Computed values

| Formula | Space group | Case | measured | Method | Remark | Result |
|---|---|---|---|---|---|---|
| TaPd2Cu | I4/mmm, no. 139 | neutral Cu antisite on the Pd site (CuPd), 32 atoms per supercell | - | DFT (r2SCAN) | - | average outward displacement of the defect's nearest neighbors -0.027 angstrom; largest displacement magnitude among host-lattice atoms 0.056 angstrom |
| Nb2Pt2SeS3Te4 | - | sheet | - | WC | doubtful | workfunction 4.55 eV |
| MgBi2O6 | P42/mnm | - | optical gap 1.61 eV (diffuse reflectance) | hybrid DFT (HSE06) | - | calculated largest spacing between adjacent energy levels near the Fermi level 1.707 eV; calculated E_LUMO − E_HOMO 1.213 eV |
| Ti6Ga2C | P-62m, no. 189 | - | - | DFT (LDA) | - | DOS within ~0.4 eV of EF 0.950 states/eV per atom |
| Pt3Cu4 | I4/mmm, no. 139 | - | - | DFT (PBEsol) | - | K0 214 GPa |
| YNbSi | P4/nmm, no. 129 | - | - | DFT (PBEsol) | - | DOS within ~0.2 eV of EF 1.029 states/eV per atom |
| CaZn2Sb2 | P-3m1, no. 164 | - | - | DFT (r2SCAN) | - | formation energy -0.56 eV per atom |
| Mg2AuIn | P4/mmm, no. 123 | substitutional Pb impurity at the In site (PbIn), on 1 of 8 sublattice sites | - | hybrid DFT (HSE06) | - | DOS within ~0.4 eV of EF 0.314 states/eV per atom |
| ordered BeSn0.5Si0.5As2 | I-4, no. 82 | - | - | hybrid DFT (HSE06) | - | formation energy -0.28 eV per atom |
| Ag3AuAl4S2Te6 | P1, no. 1 | - | - | DFT (r2SCAN) | - | directional harmonic mean hole mass ⟨1/mh*⟩⁻¹ 0.301 m₀ |
| ScPtZn | P-62m, no. 189 | - | - | DFT (LDA) | - | DOS within ~0.4 eV of EF 0.672 states/eV per atom |
| Sr2SnO4 | Cmce | Sc substituting for Sn, 16.7% Sc | undoped Sr2SnO4 (Cmce): optical gap 4.6 eV (roughly, at an unstated temperature, by optical absorption) | DFT (r2SCAN) | - | calculated largest spacing between adjacent energy levels near the Fermi level 3.776 eV; calculated E_LUMO − E_HOMO 0.000 eV |
| Sc4PAsBiSb | Imma, no. 74 | - | - | DFT (PBEsol) | - | DOS within ~0.4 eV of EF 0.260 states/eV per atom; energy of mixing ΔE_mix (reference states: Sc4PAsBi2 and Sc4PAsSb2, both in space group Imma) -11.34 meV atom⁻¹ |
| CdHgZn6Te3Se5 | Cm | - | - | Stillinger-Weber (force field) | - | K0 67 GPa |
| Au7Ag3 | P-1 | neutral Ag-on-Au antisite (site 1 of 4), 30-atom cell | - | DFT (r2SCAN) | - | average outward displacement of the defect's nearest neighbors -0.003 angstrom; largest displacement magnitude among host-lattice atoms 0.026 angstrom |
| CaMgY2 | - | (110) thin film, roughly 8 angstroms thick, using the ordered phase's crystallographic axes | - | EV93 | - | workfunction 2.78 eV |
| CaZn2Al2 | Cmme, no. 67 | substitutional Si impurity at the Al site (SiAl) (5-fold site), on 1 of 12 sublattice sites | - | DFT (PBEsol) | - | substitution energy -0.45 eV |
| HfSn2S2Te2Se2 | Cm, no. 8 | - | - | rev-vdW-DF2 | doubtful: the cell and its end members may not have kept one structure | energy of mixing ΔE_mix (reference states: HfSn2S2Se4 and HfSn2S2Te4, both in space group Cm) 1.652 meV atom⁻¹ |
| titanium monoaluminide(010) slab | Pmma, no. 51 | film 13.5 angstroms in thickness | - | r2SCAN+D3(BJ)-ATM | - | DOS within ~0.2 eV of EF 0.972 states/eV per atom |
| PbSnTe2 | Amm2 | sheet, 2 layers | - | DFT (LDA) | doubtful | E_vac − E_CBM 3.48 eV |
| Ca3SiO | Imma, no. 74 | substitutional As impurity at the O site (AsO), on 1 of 6 sublattice sites | undoped Ca3SiO (Imma): band gap 0.87 eV (powder, diffuse reflectance) | r2SCAN+D3(BJ)-ATM | - | calculated largest spacing between adjacent energy levels near the Fermi level 0.518 eV; calculated E_LUMO − E_HOMO 0.000 eV |
| Mg2Rh2Al(100) slab | P4/mbm, no. 127 | film 9.4 angstroms in thickness | - | hybrid DFT (HSE06) | - | calculated band gap Eg 0.00 eV |
| MgLa2PtO6 | P2_1/c, no. 14 | - | - | DFT (PBEsol) | - | aggregate shear-wave velocity VS 2.859 km s⁻¹; Debye temperature from elastic constants 412.7 K |
| ordered Mg0.5Cd0.25Hg0.25Te | Amm2, no. 38 | - | - | hybrid DFT (HSE06) | - | calculated largest spacing between adjacent energy levels near the Fermi level 1.601 eV; calculated E_LUMO − E_HOMO 1.601 eV |